ordered Hf$_{0.5}$Ti$_{0.5}$N (P4/mmm, tetragonal) by r²SCAN => cell volume per atom 10.7 Å³ per atom
zinc-blende ZnS by PBE+D3 => cell volume per atom 19.6 Å³ per atom [experiment: volume = 19.09 Å³/atom (diffraction)]
NiCoGeSi (P4mm, tetragonal), ε$_{biax}$ = -3% in the (100) plane by PET-OMat-S (machine-learned potential) => cell volume per atom 12.1 Å³ per atom
Sr3AsSb (Pm-3m), at 1 GPa by revTPSS => cell volume per atom 38.3 Å³ per atom
Cr$_{3}$Pr$_{2}$Li$_{2}$O$_{10}$ (C2/m, monoclinic) by PBE+U => cell volume per atom 11.1 Å³ per atom
Na$_{3}$AlF$_{6}$ (sodium hexafluoroaluminate) (Fm-3m, cubic) by r²SCAN (remark: doubtful) => cell volume per atom 12.1 Å³ per atom [experiment: Na3AlF6 (P21/c): volume = 11.74 Å³/atom (diffraction)]
Pt$_{2}$VSi$_{3}$ (Pmc2$_{1}$, orthorhombic) by LDA => cell volume per atom 13.9 Å³ per atom
NiCo$_{3}$Si$_{8}$ (Pm-3m, cubic) by r²SCAN => cell volume per atom 12.6 Å³ per atom
Ni$_{5}$Fe (P-3m1, trigonal), under uniaxial strain of -2.4% in the [0001] direction by PBE => cell volume per atom 10.9 Å³ per atom
NbP (I41md) by r²SCAN => cell volume per atom 15.9 Å³ per atom
AsI$_{3}$ (arsenic triiodide) (R-3, rhombohedral) by MACE-MPA-0+D3(BJ) (machine-learned potential) => cell volume per atom 35.6 Å³ per atom [experiment: volume = 40.19 Å³/atom (diffraction)]
BaO (P63/mmc) by rigid-ion Morse (force field) => cell volume per atom 25.9 Å³ per atom
InCu3O2 (P2) by LDA => cell volume per atom 14.6 Å³ per atom
ordered Mg$_{0.25}$Zn$_{0.75}$O (Amm2, orthorhombic) by PBE => cell volume per atom 12.3 Å³ per atom
fluorite-type lutetium dihydride (Fm-3m, cubic) by r²SCAN => cell volume per atom 10.4 Å³ per atom [experiment: volume = 10.62 Å³/atom (diffraction)]
Ge5STe4 (I4/mmm), at 1 GPa by PET-OMat-S (machine-learned potential) => cell volume per atom 25.4 Å³ per atom
Nb$_{3}$Au$_{2}$S$_{6}$Te (P-62m, hexagonal) by PBEsol => cell volume per atom 18.5 Å³ per atom
Cd3HgZn2S6 (Cm), +1.2% uniaxial strain along [100] by PET-OMat-S (machine-learned potential) => cell volume per atom 24.3 Å³ per atom
VMnP$_{2}$ (P-3m1, trigonal) by MACE-MPA-0 (machine-learned potential) => cell volume per atom 12.7 Å³ per atom
Sc$_{3}$InO$_{6}$ (Pm, monoclinic) by SevenNet-0 (machine-learned potential) => cell volume per atom 12.9 Å³ per atom
LiNbO3-type zinc metagermanate (R3c, rhombohedral) by MACE-MPA-0 (machine-learned potential) => cell volume per atom 9.9 Å³ per atom
ZnPbI$_{4}$ (P3m1, trigonal) by PET-OMat-S+D3(BJ) (machine-learned potential) => cell volume per atom 35.8 Å³ per atom
β-strontium disilicide, under uniaxial strain of -1.2% in the [001] direction by CHGNet 0.3.0 (machine-learned potential) => cell volume per atom 23.3 Å³ per atom [experiment: unstrained SrSi2 (I41/amd): volume = 22.63 Å³/atom (diffraction)]
ordered Ta$_{0.25}$Nb$_{0.75}$N (R-3m, rhombohedral), at 1.5 gigapascals by MACE-MPA-0 (machine-learned potential) => cell volume per atom 11.0 Å³ per atom
stannite-type copper cadmium tin selenide, ε$_{biax}$ = +1% in the (001) plane by CHGNet 0.3.0 (machine-learned potential) => cell volume per atom 25.4 Å³ per atom [experiment: unstrained Cu2CdSnSe4 (I-42m): volume = 24.26 Å³/atom (diffraction)]
Co$_{2}$ReNbP$_{2}$ (Pmn2$_{1}$, orthorhombic) by PBE => cell volume per atom 12.3 Å³ per atom
InAg (P-6m2, hexagonal), under uniaxial strain of -1% in the [11-20] direction by PBEsol => cell volume per atom 19.9 Å³ per atom
ilmenite-type magnesium metagermanate (R-3, rhombohedral), at 6 gigapascals by rigid-ion Morse (force field) => cell volume per atom 9.6 Å³ per atom [experiment: MgGeO3 (R-3) at ambient pressure: volume = 9.67 Å³/atom (diffraction)]
TiZr$_{2}$O$_{6}$ (P-3m1, trigonal), at 12 gigapascals by PET-MAD-S 1.6+D3(BJ) (machine-learned potential) => cell volume per atom 9.9 Å³ per atom
CuIr (R-3m, rhombohedral) by PET-OMat-S (machine-learned potential) => cell volume per atom 13.4 Å³ per atom
cubic Laves phase Rh$_{2}$Ca, at 10 gigapascals by LAK => cell volume per atom 17.3 Å³ per atom
InBN2 (I-42d) by LDA => cell volume per atom 9.4 Å³ per atom